monoclinic C2Ge2Si3Zr (space group #6) by r2SCAN → mean density of states in a window of roughly ±0.2 eV centred on E_F 0.280 states/eV per atom
Ag2CuAl (space group P4/mmm), at 4 GPa by MACE-MPA-0 (machine-learned potential) → lowest Γ-point phonon frequency excluding acoustic modes (imaginary reported as negative) 92.23 cm^-1
monoclinic Br8PTa (space group #10) by PBE+D3(BJ) → B_0 16 GPa
trigonal Al4Cu3Ni5 (space group #156) by PBEsol → mean density of states in a window of roughly ±0.4 eV centred on E_F 0.488 states/eV per atom
Cd2ZnSe2Te (space group Immm) by PBEsol → mean density of states in a window of roughly ±0.2 eV centred on E_F 0.248 states/eV per atom
cristobalite-type AsBO4, biaxially strained by -1.5% in the (001) plane by optB86b-vdW → calculated E_gap 4.28 eV
monoclinic AsBi4IO4 (space group #12) by r2SCAN → E_form -0.91 eV/atom
Ga2AlP3 (space group P3m1) by PBEsol → calculated minimum direct band gap 1.884 eV
cubic CGaSc3 (space group #221) by PET-MAD-S 1.6 (machine-learned potential) → VRH shear modulus G 91.01 GPa, VRH Young's modulus 213.4 GPa, elastic modulus C11 255.0 GPa, elastic modulus C12 35.37 GPa, elastic modulus C44 80.26 GPa, Hill-averaged Poisson ratio 0.172
zinc-blende SZn, biaxially strained by +2.4% in the (001) plane by PBE → cell volume per atom 20.6 Å3/atom [experiment: unstrained SZn (F-43m): volume 19.84 Å³/atom (diffraction)]
hexagonal HfN2W (space group #174) by PET-MAD-S 1.6 (machine-learned potential) → cell volume per atom 11.6 Å3/atom
tetragonal O4Sn3Zn (space group #107), +1% axial strain in the [001] direction by PBE+D3(BJ) → hole eff. mass (directional harmonic avg.) 1.162 m_0, total energy per atom referenced to zero strain 0.042 meV atom⁻¹, uniaxial stress (tension positive) 0.330 GPa